Formula  Symmetry  System  experiment  Method  Volume [Å³/atom]
InI  Cmcm  at 3 GPa  InI (Cmcm) at ambient pressure: volume = 37.35 Å³/atom (diffraction)  DFT (PBEsol)  31.2
fluorite-type SrCl2  Fm-3m  at 1.5 GPa  SrCl2 (Fm-3m) at ambient pressure: volume = 28.23 Å³/atom (diffraction)  DFT-LDA  25.4
hcp Mg  P63/mmc  +4.5% biaxial strain in the (10-10) plane  unstrained Mg (P63/mmc): volume = 23.24 Å³/atom (diffraction)  PBE+rVV10L  23.9
rock-salt sodium bromide  -  +2% [001] uniaxial strain  unstrained NaBr (Fm-3m): volume = 26.64 Å³/atom (diffraction)  WC  26.7